{"formula": "L12 Al3Lu", "xc": "PBEsol", "crystal density [g/cm3]": 5.885, "⟨dNN⟩ [Å]": 2.945, "unit cell dimension a [Å]": 4.164, "average Al-site bond length (12 nearest neighbors) [Å]": 2.945, "experiment": "a = 4.186 Å"}
{"formula": "calcite-type GaBO3", "xc": "PBE", "crystal density [g/cm3]": 4.785, "⟨dNN⟩ [Å]": 1.512, "unit cell dimension a [Å]": 4.627, "lattice constant c [Å]": 14.43, "average Ga-site bond length (6 nearest neighbors) [Å]": 2.023, "experiment": "a = 4.571, c = 14.192 Å (single crystal, 293 K, single-crystal X-ray diffraction)"}
{"formula": "Mn2Zr Laves phase", "xc": "PBEsol", "crystal density [g/cm3]": 8.079, "⟨dNN⟩ [Å]": 2.555, "unit cell dimension a [Å]": 4.857, "lattice constant c [Å]": 8.092, "average Zr-site bond length (16 nearest neighbors) [Å]": 2.897, "experiment": "a = 5.04, c = 8.24 Å (C14)"}
{"formula": "InGa5NAs5", "sg": "P3m1", "xc": "PBEsol", "crystal density [g/cm3]": 5.447, "⟨dNN⟩ [Å]": 2.367, "unit cell dimension a [Å]": 3.930, "lattice constant c [Å]": 19.42, "average N-site bond length (4 nearest neighbors) [Å]": 2.270}
{"formula": "CsCl-type FeTi", "case": "+2.4% biaxial strain parallel to (001)", "xc": "PBEsol", "crystal density [g/cm3]": 6.692, "⟨dNN⟩ [Å]": 2.557, "shortest Fe nearest-neighbour distance [Å]": 2.557, "d_max from Fe to its first coordination shell [Å]": 2.557, "ε⊥ (normal to the (001) plane) [%]": -1.078, "experiment": "unstrained FeTi (Pm-3m): density = 6.5 g/cm³ (298 K, as-cast)"}
{"formula": "In6AlSb2As5", "sg": "Cm", "xc": "r2SCAN", "crystal density [g/cm3]": 5.398, "⟨dNN⟩ [Å]": 2.626, "unit cell dimension a [Å]": 19.01, "b [Å]": 4.366, "lattice constant c [Å]": 10.66, "lattice angle β of the conventional cell [°]": 111.9}
{"formula": "strontium niobium oxide SrNbO3", "sg": "Pm-3m", "xc": "LDA", "crystal density [g/cm3]": 5.979, "⟨dNN⟩ [Å]": 2.160, "unit cell dimension a [Å]": 3.989, "average Nb-site bond length (6 nearest neighbors) [Å]": 1.994, "experiment": "a = 4.02 Å (cubic perovskite)"}
{"formula": "Pb3Zr2SnO9", "sg": "P4mm", "xc": "PBEsol", "remark": "doubtful", "crystal density [g/cm3]": 8.333, "lattice constant c [Å]": 12.53}
{"formula": "Pb-Bi compound Pb11Bi", "sg": "Pmm2", "case": "+1.6% [001] uniaxial strain", "xc": "PBEsol", "crystal density [g/cm3]": 11.48}
{"formula": "NbHfSiGeO8", "sg": "Cm", "xc": "PBE", "crystal density [g/cm3]": 5.804, "⟨dNN⟩ [Å]": 1.873, "unit cell dimension a [Å]": 10.65, "b [Å]": 3.827, "lattice constant c [Å]": 7.519, "lattice angle β of the conventional cell [°]": 110.9}
{"formula": "spinel Co3Se4", "xc": "PBE", "crystal density [g/cm3]": 6.863, "⟨dNN⟩ [Å]": 2.296, "unit cell dimension a [Å]": 9.843, "average Se-site bond length (4 nearest neighbors) [Å]": 2.357, "experiment": "density = 6.17 g/cm³ (bornhardtite)"}
{"formula": "Na3BaLuSe4", "sg": "P-43m", "case": "+1% uniaxial strain along [001]", "xc": "PBEsol", "crystal density [g/cm3]": 3.939, "⟨dNN⟩ [Å]": 2.817, "shortest Se nearest-neighbour distance [Å]": 2.689, "d_max from Se to its first coordination shell [Å]": 3.069, "mean ε_trans [%]": -0.367}
{"formula": "Ti-Ir-Au compound Ti6IrAu", "sg": "Pm-3", "case": "+1.5% [001] uniaxial strain", "xc": "PBEsol", "crystal density [g/cm3]": 8.944, "⟨dNN⟩ [Å]": 2.544, "shortest Ti nearest-neighbour distance [Å]": 2.441, "d_max from Ti to its first coordination shell [Å]": 3.090, "mean ε_trans [%]": -0.460}
{"formula": "ZrLaNO2", "sg": "Pmma", "xc": "r2SCAN", "crystal density [g/cm3]": 6.349, "⟨dNN⟩ [Å]": 2.157, "unit cell dimension a [Å]": 5.995, "b [Å]": 3.989, "lattice constant c [Å]": 6.041, "average Zr-site bond length (6 nearest neighbors) [Å]": 2.106}
{"formula": "gallium aluminum nitride GaAl3N4", "sg": "P-43m", "case": "-1% biaxial strain parallel to (001)", "xc": "PBEsol", "crystal density [g/cm3]": 4.049, "⟨dNN⟩ [Å]": 1.896, "shortest Al nearest-neighbour distance [Å]": 1.889, "d_max from Al to its first coordination shell [Å]": 1.889, "ε⊥ (normal to the (001) plane) [%]": 1.073}
{"formula": "magnesium manganese selenide MgMn2Se4", "sg": "Fd-3m", "xc": "LDA", "crystal density [g/cm3]": 5.473, "⟨dNN⟩ [Å]": 2.440, "unit cell dimension a [Å]": 10.30, "average Se-site bond length (4 nearest neighbors) [Å]": 2.447}